Calculated properties

* YAgHfS4 (space group Imma), Ta substituting for Hf, 25% Ta: r²SCAN cell parameter a 7.447 Å, lattice constant b 7.919 Å, length of lattice vector c 10.97 Å, ⟨d⟩ from the doped site to its 6 NNs 2.492 Å, volumetric strain based on volume per atom -1.371 %
* RbNaCdO2 (space group C2/c): GGA-PBEsol cell parameter a 7.473 Å, lattice constant b 10.04 Å, length of lattice vector c 6.058 Å, density ρ 4.679 g cm⁻³, average nearest-neighbor distance 2.364 Å, β angle of the conventional unit cell 127.8 degrees
* Ag2GaGeTe4 (space group No. 82), point defect Al_{Ga}, 1 in 4: r²SCAN cell parameter a 6.407 Å, length of lattice vector c 12.41 Å, ⟨d⟩ from the doped site to its 4 NNs 2.637 Å, volumetric strain based on volume per atom -0.072 %
* MoReSn2S8 (space group P-6m2), Al substituting for Sn, 25% Al: r²SCAN+D3(BJ) cell parameter a 3.368 Å, length of lattice vector c 23.93 Å, ⟨d⟩ from the doped site to its 6 NNs 2.417 Å, volumetric strain based on volume per atom -2.710 %
* YRh2Sn (space group No. 123), point defect Pb_{Sn}, 1 in 8: r²SCAN cell parameter a 4.476 Å, length of lattice vector c 3.631 Å, ⟨d⟩ from the doped site to its 12 NNs 3.013 Å, volumetric strain based on volume per atom 0.526 %
* orthorhombic LaGaO3 (space group Pnma): r²SCAN cell parameter a 5.502 Å, lattice constant b 7.785 Å, length of lattice vector c 5.521 Å [measured: a = 5.493 Å (powder XRD, on the paper's own axes)]
* LaCO (space group No. 12), point defect N_{C}, 1 in 8: GGA-PBEsol cell parameter a 7.039 Å, lattice constant b 3.951 Å, length of lattice vector c 7.179 Å, mean distance between the dopant and the closest atom 1.215 Å, volumetric strain based on volume per atom -1.265 %
* barium bismuth oxide (BaBiO3) (space group No. 2), point defect Sb_{Bi} (site 2 of 2), 1 in 6: GGA-PBEsol cell parameter a 6.081 Å, lattice constant b 6.079 Å, length of lattice vector c 6.122 Å, ⟨d⟩ from the doped site to its 6 NNs 2.021 Å, volumetric strain based on volume per atom -1.612 %
* Ba2LaRuO6 (space group P-1): r²SCAN (remark: not the ground state) cell parameter a 6.024 Å, lattice constant b 6.026 Å, length of lattice vector c 6.061 Å
* hcp aluminium (space group No. 194), point defect Au_{Al}, 1 in 36: r²SCAN cell parameter a 2.808 Å, length of lattice vector c 4.682 Å, ⟨d⟩ from the doped site to its 12 NNs 2.837 Å, volumetric strain based on volume per atom 0.081 %
* Co5Pt4, (110) surface slab, about 11 Å thick ({100} on the underlying cubic axes): GGA-PBEsol cell parameter a 3.733 Å, lattice constant b 11.05 Å, average nearest-neighbor distance 2.456 Å, distance between the outermost atomic planes 9.043 Å
* SrSiO3 (space group Pm-3m), Ba substituting for Sr, 1 in 8: r²SCAN cell parameter a 3.675 Å, ⟨d⟩ from the doped site to its 12 NNs 2.643 Å, volumetric strain based on volume per atom 1.435 %
* ScAgTe2 (space group No. 10): HSE06 cell parameter a 7.335 Å, lattice constant b 4.266 Å, length of lattice vector c 7.481 Å, density ρ 5.789 g cm⁻³, average nearest-neighbor distance 2.822 Å, β angle of the conventional unit cell 90.41 degrees
* Ga2AlBAs4 (space group Cm): HSE06 cell parameter a 12.77 Å, lattice constant b 3.840 Å, length of lattice vector c 6.738 Å, density ρ 4.860 g cm⁻³, average nearest-neighbor distance 2.271 Å, β angle of the conventional unit cell 99.52 degrees
* WAl12 (space group Im-3), Zr substituting for Al, 1 in 24: r²SCAN cell parameter a 7.586 Å, ⟨d⟩ from the doped site to its 11 NNs 2.890 Å, volumetric strain based on volume per atom 1.881 %
* Ca2Rh4InGa3 (space group C222), La substituting for Ca, 1 in 6: r²SCAN cell parameter a 6.106 Å, lattice constant b 6.104 Å, length of lattice vector c 10.17 Å, ⟨d⟩ from the doped site to its 17 NNs 3.343 Å, volumetric strain based on volume per atom 0.574 %
* Cd3Zn5S4Se4 (space group No. 156): r²SCAN cell parameter a 4.014 Å, length of lattice vector c 26.65 Å
* HfCl2Br2 (space group No. 13), point defect Te_{Br}, 1 in 12: r²SCAN+D3(BJ) cell parameter a 6.342 Å, lattice constant b 8.098 Å, length of lattice vector c 6.195 Å, mean distance between the dopant and the closest atom 2.712 Å, volumetric strain based on volume per atom 1.690 %
* Sb2AsS2 (space group No. 12), point defect Bi_{As}, 1 in 6: r²SCAN+D3(BJ) cell parameter a 11.01 Å, lattice constant b 3.973 Å, length of lattice vector c 12.66 Å, ⟨d⟩ from the doped site to its 3 NNs 2.858 Å, volumetric strain based on volume per atom 2.528 %
* nickel(II) pyrovanadate (Ni2V2O7) (space group No. 12), point defect S_{O} (2-fold site), 1 in 21: r²SCAN cell parameter a 6.556 Å, lattice constant b 8.457 Å, length of lattice vector c 4.910 Å, volumetric strain based on volume per atom 2.887 %
* TiRhCuSn (space group No. 216): r²SCAN cell parameter a 6.261 Å, density ρ 9.014 g cm⁻³, average nearest-neighbor distance 2.711 Å, shortest interatomic distance d_min 2.711 Å
* Mg2Zr2Zn, (001) surface slab, about 10 Å thick (on the ordered crystal's own axes): GGA-PBEsol cell parameter a 3.128 Å, average nearest-neighbor distance 2.947 Å, distance between the outermost atomic planes 7.906 Å
* SrScPt2Zn (space group No. 119): r²SCAN cell parameter a 4.213 Å, length of lattice vector c 11.94 Å
* β-Mn3Al9Si, point defect Mo_{Mn}, 1 in 6: r²SCAN cell parameter a 7.509 Å, length of lattice vector c 7.764 Å, ⟨d⟩ from the doped site to its 12 NNs 2.645 Å, volumetric strain based on volume per atom 2.634 %
* InSb (space group P3m1), Si substituting for Sb, 1 in 18: r²SCAN cell parameter a 4.598 Å, length of lattice vector c 7.572 Å, ⟨d⟩ from the doped site to its 4 NNs 2.605 Å, volumetric strain based on volume per atom -1.548 %
* Au3Sn2Bi2 (space group No. 12): r²SCAN cell parameter a 12.85 Å, lattice constant b 4.370 Å, length of lattice vector c 7.526 Å, density ρ 11.35 g cm⁻³, average nearest-neighbor distance 2.788 Å, β angle of the conventional unit cell 120.4 degrees
* Ba2Hf3O8 (space group No. 12): r²SCAN cell parameter a 12.54 Å, lattice constant b 6.536 Å, length of lattice vector c 5.502 Å, density ρ 7.364 g cm⁻³, average nearest-neighbor distance 2.140 Å, β angle of the conventional unit cell 110.3 degrees
* Pd6S (space group No. 163), point defect Ni_{Pd}, 1 in 36: r²SCAN cell parameter a 5.070 Å, length of lattice vector c 9.567 Å, mean distance between the dopant and the closest atom 2.075 Å, volumetric strain based on volume per atom -0.716 %
* Cu3SbS4 (space group Pmn21), Ge substituting for Sb, 1 in 4: r²SCAN cell parameter a 7.489 Å, lattice constant b 6.503 Å, length of lattice vector c 6.234 Å, ⟨d⟩ from the doped site to its 4 NNs 2.261 Å, volumetric strain based on volume per atom -1.942 %
* BaPt3As (space group No. 15), point defect Pd_{Pt} (9-fold site), 1 in 18: r²SCAN cell parameter a 6.393 Å, lattice constant b 10.78 Å, length of lattice vector c 5.914 Å, mean distance between the dopant and the closest atom 2.484 Å, volumetric strain based on volume per atom -0.019 %
* HfRu2Si2 (space group No. 139): r²SCAN cell parameter a 4.068 Å, length of lattice vector c 9.262 Å
* La2NTe (space group No. 66): r²SCAN cell parameter a 5.886 Å, lattice constant b 13.37 Å, length of lattice vector c 5.950 Å